Crystal, Symmetry, Case, Functional, Remark, V/N [A^3/atom], experiment
orthorhombic HInO2, Pmn2_1, +1.5% [001] uniaxial strain, PET-OMat-S (machine-learned potential), -, 11, unstrained HInO2 (Pmn21): volume = 9.80 Å³/atom (diffraction)
monoclinic HfZrO4 (hafnium zirconate), Pc, -, MACE-MPA-0 (machine-learned potential), -, 12, -
In2AlBi3, P3m1, -, SevenNet-0 (machine-learned potential), -, 38, -
orthorhombic TiHfO4, Cmmm, +1.6% (001) biaxial strain, SevenNet-l3i5 (machine-learned potential), -, 12, -
GaTiTaO6, P42nm, at 7.5 GPa, GGA-PBE, -, 11, -
orthorhombic LaMnSi2, Cmcm, +1% (010) biaxial strain, GGA-PBEsol, -, 18, "unstrained LaMnSi2 (Cmcm): volume = 18.86 Å³/atom (293 K, diffraction)"
tetragonal Ti2V2CN, I-4m2, -, PET-OMat-S (machine-learned potential), -, 12, -
ZrWN2, P-6m2, at 7.5 GPa, r²SCAN, -, 11, -
hexagonal YLuRu6C4, P6/mmm, -, GGA-PBEsol, -, 12, -
monoclinic In5GaNAs5, Cm, -0.75% [001] uniaxial strain, DFT-LDA, -, 24, -
B2 AuZn, -, -, PBE+D3(BJ), -, 15, volume = 16.23 Å³/atom (diffraction)
trigonal Pb2ZnTe3, P-3m1, -, GGA-PBE, -, 31, -
monoclinic AlB4N3As2, Cm, -, r²SCAN+D3(BJ), -, 13, -
rhombohedral LuYAl2O6, R32, -, MACE-MPA-0 (machine-learned potential), -, 10, -
cubic ZrN (zirconium(III) nitride), F-43m, -, DFT-LDA, -, 15, ZrN (Fm-3m): volume = 11.99 Å³/atom (diffraction)
tetragonal Mg3Zn2O5, I4/mmm, -, DFT-LDA, -, 9, -
trigonal ScAlBN3, P3m1, -, MACE-MPA-0 (machine-learned potential), -, 10, -
15R-SiC, R3m, -, non-SCC DFTB (tight binding), -, 11, SiC (P3m1): volume = 10.35 Å³/atom (diffraction)
rhombohedral Sn3PbSi, R3m, -, vdW-DF-cx, -, 34, -
monoclinic Sn2Ge3Se5, C2/m, -, vdW-DF, -, 27, -
RuSi, P63/mmc, started as NiAs type, r²SCAN, -, 14, -
RuPd, P4/mmm, -, SevenNet-0 (machine-learned potential), doubtful: it relaxed to a cell whose proportions differ from the given one's by over 8%, 15, -
rhombohedral NaVSe2, R-3m, -, PET-OMat-S (machine-learned potential), -, 21, -
rutile germanium(IV) oxide, P4_2/mnm, -, r²SCAN, -, 9, volume = 9.21 Å³/atom (diffraction)
cubic TiLi2Al, Fm-3m, -, MACE-MPA-0 (machine-learned potential), -, 15, -
monoclinic Ta6WGe7, C2/m, -, r²SCAN, -, 18, -
triclinic Ga2ScAlO6, P1, -, r²SCAN, -, 11, -
triclinic SbTiNbO6, P-1, -0.5% (001) biaxial strain, GGA-PBEsol, -, 12, -
orthorhombic NiCu7, Cmmm, external pressure of 8 GPa, GGA-PBE, -, 11, -
orthorhombic Pb2SeTe, Imma, -, GFN1-xTB (tight binding), -, 28, -
rock-salt lanthanum monotelluride, -, -, LAK, -, 36, volume = 33.11 Å³/atom (diffraction)
CuSnO2, P4mm, -, PBE+D3(BJ), -, 15, -